First-principles data

orthorhombic CuHfSn₄ZnZr (space group Pmm2, orthorhombic) by MACE-MPA-0 (machine-learned potential) → formation energy -0.2 eV/atom
tetragonal AgBa₂CuF₂Te₂ (space group P4̄m2, tetragonal) by DFT (PBEsol) → formation energy -2.0 eV/atom
Ca4Ir2Co2AlGa (space group C2) by MACE-MPA-0 (machine-learned potential) → formation energy -0.4 eV/atom
K3TaSeTe3 (space group Cm), Cm order with 44% unlike pairs by DFT (PBEsol) → formation energy -0.8 eV/atom
WAu4 (space group I4/mmm) by HSE06 hybrid DFT → formation energy 0.2 eV/atom
tetragonal Hf₄Mn (space group I4/m, tetragonal) by MACE-MPA-0 (machine-learned potential) → formation energy 0.0 eV/atom
Cu2HgSnSeS2Te (space group Cm) by PBEsol+D3(BJ) (remark: doubtful: it includes the strain energy of another functional's geometry) → formation energy -0.2 eV/atom
MgLi2GeSe4 (space group I-42m) by PET-MAD-S 1.6 (machine-learned potential) → formation energy -1.1 eV/atom
AlScPt2Ga2 (space group P-3m1) by r2SCAN meta-GGA → formation energy -0.9 eV/atom
Na2ScFeO4 (space group P2/m) by DFT (PBEsol) → formation energy -2.2 eV/atom
C10H10At2N2Pd (space group C2/m) by HSE06 hybrid DFT (remark: doubtful: it includes the strain energy of another functional's geometry) → formation energy -0.1 eV/atom
Ga7P3As4 (space group R3m) by r2SCAN meta-GGA → formation energy -0.5 eV/atom
kesterite CZTSe (space group I4̄, tetragonal) by PET-MAD-S 1.6 (machine-learned potential) → formation energy -0.5 eV/atom [expt.: formation enthalpy = -392 kJ/mol (calorimetry of direct synthesis from the elements)]
monoclinic Se₃TeVW (space group C2/m, monoclinic) by DFT-LDA (remark: doubtful: it includes the strain energy of another functional's geometry) → formation energy -0.4 eV/atom
MgCdSSe (space group R3m) by DFT (PBEsol) → formation energy -1.0 eV/atom
rhombohedral carbon diselenide (space group R3̄c, rhombohedral) by MACE-MPA-0+D3(BJ) (machine-learned potential) → formation energy 0.7 eV/atom